Computed values

Task: estimate the rVV10 result for Au2BrI in P42cm (remark: without LO-TO splitting).
Answer: highest-frequency Γ mode without LO–TO splitting 210 1/cm

Task: estimate the HSE06 hybrid DFT result for Y3InN in Pm-3m, no. 221 (ε_biax = +0.75% in the (001) plane).
Answer: calculated band gap 0.00 eV

Q: What does PET-OMAD-S (machine-learned potential) give for CaIn2Se4 in I422, no. 97?
A: The bulk modulus is 34 GPa.

Q: What does r2SCAN+D3(BJ) give for H6S2IBr in R3m, no. 160 (remark: doubtful: it relaxed to a cell whose proportions differ from the given one's by over 8%)?
A: The harmonic mean of the directional hole effective masses is 0.939 mₑ, the highest phonon frequency at q = 0 for the cell used in the calculation is 2228 1/cm and the mixing enthalpy with respect to R3m H3SBr and R3m H3SI is 3.203 meV/atom.

Q: What does PBEsol+D3(BJ) give for gallium(II) sulfide in R-3m, no. 166?
A: The volume is 20.6 Å³/atom.
As measured, GaS (P63/mmc) has a volume of 21.57 Å³/atom (diffraction).

Task: estimate the HSE06 hybrid DFT result for YPd2In in P63/mmc, no. 194 (pressurized to 9 GPa).
Answer: minimum optical phonon frequency ω_min at the Γ point (imaginary modes negative) 64.85 1/cm

Task: estimate the DFT (PBEsol) result for WMoSiGe3 in Amm2, no. 38.
Answer: bulk modulus 195 GPa

Task: estimate the BEEF-vdW result for K6B2AsP3 in P1, no. 1.
Answer: enthalpy of formation -0.44 eV per atom

Task: estimate the DFT (PBEsol) result for RuZn2 in P4/mmm, no. 123.
Answer: minimum optical phonon frequency ω_min at the Γ point (imaginary modes negative) 73.45 1/cm, phonon-limited basal-plane resistivity at 300 K 16.45 μΩ-cm, c-axis ρ_e-ph at 300 K 16.55 μΩ-cm, λ_e-ph 0.402 and electron mean free path at 300 K 7.589 nm

Task: estimate the DFT (PBEsol) result for CsKH2Br4 in I422, no. 97.
Answer: Hill-averaged shear modulus G_H 3.64 GPa, VRH Young's modulus 9.90 GPa, elastic stiffness constant C11 16.42 GPa, elastic stiffness constant C12 14.92 GPa and elastic stiffness constant C13 7.41 GPa

Task: estimate the HSE06 hybrid DFT result for TiCoSi in P4/nmm, no. 129 (pressurized to 10 GPa).
Answer: calculated band gap 0.00 eV

Task: estimate the r2SCAN meta-GGA result for CaSn2Sb in P4/mmm, no. 123 (ε_biax = -4.5% in the (001) plane, all other strains zero) (remark: without LO-TO splitting).
Answer: highest-frequency Γ mode without LO–TO splitting 217 1/cm

Task: estimate the r2SCAN meta-GGA result for In2AlGa3As6 in P1, no. 1 (fixed In2AlGa3P6 cell).
Answer: calculated band gap 1.55 eV

Task: estimate the r2SCAN meta-GGA result for BaB2PbO6 in R-3, no. 148 (ε_biax = +3% in the (10-10) plane) (remark: without LO-TO splitting).
Answer: highest-frequency Γ mode without LO–TO splitting 1201 1/cm

Task: estimate the SCAN+rVV10 result for CaLa2AlO in P4/mmm.
Answer: enthalpy of formation -1.48 eV per atom

Task: estimate the DFT (PBEsol) result for HfNbRu2N4 in P3m1, no. 156.
Answer: DOS near E_F (about ±0.2 eV) 0.422 states/eV per atom, elastic stiffness constant C11 374.9 GPa, elastic stiffness constant C12 148.9 GPa, elastic stiffness constant C13 25.76 GPa, elastic stiffness constant C33 39.66 GPa and elastic stiffness constant C44 -3.85 GPa

Task: estimate the HSE06 hybrid DFT result for dimolybdenum nitride in R-3m, no. 166.
Answer: minimum optical phonon frequency ω_min at the Γ point (imaginary modes negative) 133.0 1/cm

Q: What does DFT (PBEsol) give for HgZn2S3 in P63mc, no. 186?
A: The elastic stiffness constant C13 is 48.01 GPa, the elastic stiffness constant C33 is 137.7 GPa, the elastic stiffness constant C44 is 22.34 GPa, the VRH Poisson's ratio is 0.336, the polycrystalline P-wave velocity is 4.309 km/s and the speed of sound (shear waves, polycrystal) is 2.142 km/s.

Q: What does r2SCAN meta-GGA give for layered lithium niobite (uniaxial strain ∥ [11-20]: +1%)?
A: The volume is 9.6 Å³/atom.
Experimentally, unstrained LiNbO2 (P63/mmc) has a volume of 9.66 Å³/atom (diffraction).

Task: estimate the DFT-LDA result for A15 V3Au in Pm-3n.
Answer: DOS near E_F (about ±0.4 eV) 1.367 states/eV per atom

Q: What does r2SCAN+SOC give for TaTi3C2Si2 in Pmm2, no. 25?
A: The volume is 13.8 Å³/atom.

Q: What does PET-OMAD-S (machine-learned potential) give for Cu3BiTe4 in C2/m, no. 12?
A: The minimum optical phonon frequency ω_min at the Γ point (imaginary modes negative) is -26.31 1/cm.

Q: What does PET-OMAD-S (machine-learned potential) give for Sr3Ag2Mg2P4 in P-3m1, no. 164 (ε_biax = +1% in the (10-10) plane)?
A: The elastic strain energy is 1.553 meV/atom and the average in-plane stress (tensile positive) is 1.083 GPa.

Task: estimate the DFT (PBEsol) result for manganese thiochromite in P-1, no. 2.
Answer: volume 15.7 Å³/atom
Measurements on MnCr2S4 (Fd-3m) find a volume of 18.45 Å³/atom (diffraction).

Q: What does DFT (PBEsol) give for AgGa2Al5 in Fmmm, no. 69?
A: The minimum optical phonon frequency ω_min at the Γ point (imaginary modes negative) is 54.56 1/cm.

Q: What does r2SCAN+rVV10 give for Cu3C in R-3c, no. 167 (fixed Ni3C cell)?
A: The DOS near E_F (about ±0.4 eV) is 0.474 states/eV per atom.

Task: estimate the N12 result for BaHBr2 in P2/m, no. 10.
Answer: one-third of the trace of the high-frequency dielectric tensor 3.279 and mean long-wavelength refractive index 1.811

Q: What does r2SCAN meta-GGA give for Zr2AgAuZn2 in Amm2, no. 38?
A: The DOS near E_F (about ±0.4 eV) is 0.566 states/eV per atom, the highest phonon frequency at q = 0 for the cell used in the calculation is 228.4 1/cm and the mixing enthalpy with respect to P-6m2 ZrAgZn and P-6m2 ZrAuZn is -1.985 meV/atom.

Task: estimate the HISS+SOC result for Ga3AlP3As in R3m, no. 160.
Answer: calculated band gap 2.37 eV

Task: estimate the DFT (PBEsol) result for In3TeIS in P3m1, no. 156 (remark: without LO-TO splitting).
Answer: highest-frequency Γ mode without LO–TO splitting 142 1/cm

Task: estimate the SevenNet-l3i5 (machine-learned potential) result for Ga5AlN6 in Pmm2.
Answer: volume 11.6 Å³/atom

Task: estimate the r2SCAN meta-GGA result for RhPdAg4 in Pmmm, no. 47.
Answer: DOS near E_F (about ±0.2 eV) 0.428 states/eV per atom, spin polarization around the Fermi energy -31.67 % and largest atomic spin magnetic moment 0.800 μB